Computed values

According to rMS-RPBEl, Sr2Pd2SiGe5 (Amm2) has a near-Fermi-level density of states (DOS, window half-width ≈ 0.2 eV) of 0.351 states/eV per atom.

At the rVV10+SOC level, Ag3CuSe2 (R32, no. 155) (remark: doubtful: it includes the strain energy of another functional's geometry) shows a ΔHf of -0.01 eV/atom.

According to evGW@r²SCAN, Na3SF (Pm-3m) has a calculated E_gap of 5.74 eV.

At the HSE level, Y2ScGaN4 (Pmm2) shows a theoretical density of 5.778 g/cm3, a ⟨dNN⟩ of 2.243 Å, a unit-cell edge length a of 3.257 Å, a cell parameter along the b axis of 4.744 Å, a lattice parameter c of 6.482 Å and a mean distance d_avg of the 6 nearest atoms from the Ga site of 2.265 Å.

According to GLLB-SC, CsLiTeBr4Cl2 (C2, no. 5) (at 2 GPa) has an electron effective mass m* of 1.27 m_e.

According to r²SCAN, TiTaFePt (F-43m, no. 216) has an elastic stiffness coefficient c12 of 175.3 GPa, an elastic stiffness coefficient c44 of 64.52 GPa, a maximum local spin moment of 2.210 μ_B, an isotropic Poisson ratio (VRH) of 0.383, an isotropic aggregate VP of 4.528 km s⁻¹ and a transverse sound velocity vt of the polycrystalline aggregate of 1.975 km s⁻¹.

At the GGA-PBEsol level, Pb2BiTaO6 (C2/m, no. 12) (-3% biaxial strain in the (100) plane) shows a hole effective mass mh* harmonically averaged over directions of 0.485 m_e, a strain energy of 23.39 meV/atom and an avg. in-plane stress (+ = tension) of -8.381 GPa.

At the r²SCAN level, YScTe4 (C2/m) shows a ΔHf of -1.25 eV/atom.

At the SCAN+rVV10 level, SnSi4O9 (C2, no. 5) shows an average volume per atom of 11.0 Å3/atom.

At the PBEsol+SOC level, cubic perovskite FeBiO3 (remark: not the ground state) shows a maximum local spin moment of 3.547 μ_B and a maximum on-site orbital magnetic moment (absolute value) of 0.020 μ_B. Experimentally, FeBiO3 (R3c) has an ordered moment of 3.9 μB (for Fe, give or take 0.2, including the spin that spreads onto neighbouring oxygen, at 5 K, by inelastic neutron scattering, on a single crystal).

At the MACE-MPA-0 (machine-learned potential) level, CaSc2Ni (P4/mmm, no. 123) shows a bulk modulus of 49 GPa.

At the r²SCAN level, MgVN2 (R-3m) (no spin) shows an average volume per atom of 9.1 Å3/atom.

At the PET-MAD-S 1.6 (machine-learned potential) level, Y4AsN2Se (P2/m, no. 10) (remark: without LO-TO splitting) shows a maximum zone-center phonon frequency (no LO-TO splitting) of 405 cm-1.

According to GGA-PBEsol, La4Cu4O4SSe3 (P4mm, no. 99) (+1.6% uniaxial strain along [110]) has an electron effective mass m* of 0.54 m_e.

At the vdW-DF level, PbSn4Se5 (R-3m, no. 166) (remark: doubtful: it includes the strain energy of another functional's geometry) shows a ΔHf of -0.49 eV/atom.

At the PBEsol+D3(BJ) level, KLuO2 (P63/mmc, no. 194) (at 10 GPa) shows a polycrystalline shear modulus in the Voigt-Reuss-Hill approximation of 79.61 GPa, a VRH Young's modulus of 202.1 GPa, an elastic stiffness coefficient c11 of 274.5 GPa, an elastic stiffness coefficient c12 of 98.91 GPa and an elastic stiffness coefficient c13 of 83.49 GPa.